Computed values

compound  symmetry  system  theory  result  experimental value
HfSi2N4  R3m  -  LDA  density 6.982 g/cm³; mean distance to the nearest neighbour 1.859 Å; lattice constant a 5.720 Å; lattice constant c 14.64 Å; mean distance from Hf to its 4 nearest neighbours 2.046 Å  -
HgMgLi2  P4/mmm, tetragonal  -  r²SCAN  volume 18.6 Å³/atom  -
Ta2LiNaO6  R3, rhombohedral  -  MACE-MPA-0+D3(BJ) (machine-learned potential)  volume 11.4 Å³/atom  -
SnLi2N2  P-3m1, trigonal  (10-11) surface, t_film = 7.6 Å  PBE  mean distance to the nearest neighbour 2.118 Å; distance between the film's outermost nuclei 6.871 Å; shortest distance between two atoms 2.086 Å  -
GaBAsSb  R3m, rhombohedral  -  PBE+D3  hole mass (harmonic mean over directions) 0.159 m_e  -
MoTiN2  P-3m1, trigonal  (10-10) surface, t_film = 9.8 Å  PBE  density of states within about 0.2 eV of the Fermi level 0.447 states/eV per atom  -
Zr2BaCaO6  P4/mmm, tetragonal  -  revPBE  calculated band gap 3.32 eV  -
BiSbSeTe2  R3m, rhombohedral  two-dimensional structure, 1 monolayer  PBE+D3(BJ)  formation energy -0.16 eV/atom  -
NbTiO4  I-4m2, tetragonal  (100) surface, t_film = 5.9 Å  PET-OMat-S (machine-learned potential)  surface energy 0.60 J/m2  -
m-ZrO2  -  (010) surface, t_film = 7.8 Å  HSE06@PBE  calculated smallest direct gap 3.528 eV  bulk ZrO2 (monoclinic, P21/c): smallest direct gap = 5.3 eV (electron energy loss spectroscopy)
wurtzite MgO  -  -  HSE06  calculated smallest direct gap 5.151 eV  MgO (rocksalt, Fm-3m): band gap = 7.77 eV (300 K)
TaHfN2  P-6m2, hexagonal  (11-20) surface, t_film = 4.5 Å  LDA  surface energy 2.95 J/m2  -
MnCoLuSi2  I-4m2, tetragonal  -  PBE  lowest optical phonon at the zone centre (negative if imaginary) 121.1 cm⁻¹  -
TiSc2SiO7  Cm, monoclinic  (010) surface, t_film = 8.7 Å  PBEsol  ionization energy 6.41 eV  -
AlB2N2P  Imm2, orthorhombic  (100) surface, t_film = 6.7 Å  PBE+D3  ionization energy 4.27 eV  -
NbSn2S4Se2  P3m1  Bi substituting for Se (next to 3 Sn), 1 in 8  PBE+D3(BJ)  density of states within about 0.4 eV of the Fermi level 0.345 states/eV per atom  -
ScAlN2  P4/mmm  (110) surface, 8.6 Å film  HSEsol  calculated smallest direct gap 2.547 eV  -
TaLaBa2O6  C2/m, monoclinic  (010) surface, t_film = 6.1 Å  PBEsol  ionization energy 4.60 eV  -
TiSe  Pnma, orthorhombic  -  SevenNet-l3i5 (machine-learned potential)  formation energy -1.14 eV/atom  TiSe (phase not stated): formation enthalpy = -222 kJ/mol (298.15 K, provisional value, uncertainty 42 kJ/mol, phase homogeneity range uncertain, calorimetry)
SnSiGe2  R3m, rhombohedral  -  PBE  formation energy 0.09 eV/atom  -
hcp Ag  P63/mmc  -  AM05  calculated band gap 0.00 eV  Ag (Fm-3m): band gap = 0 eV (a metal, no gap)
chalcopyrite SnCdAs2  -  (110) surface, t_film = 4.3 Å  PBEsol  surface energy 0.47 J/m2  -
WMo3Nb2  P3m1, trigonal  -  PBE  density of states within about 0.4 eV of the Fermi level 0.568 states/eV per atom; energy of mixing from NbMo2 and NbW2 in the P-3m1 structure -0.115 meV/atom  -
Al4AsP3  P-43m, cubic  point defect As_P (q = 0), 32-atom supercell  PBEsol  mean outward shift of the defect site's first shell of neighbours 0.063 Å; largest shift of a host atom 0.063 Å  -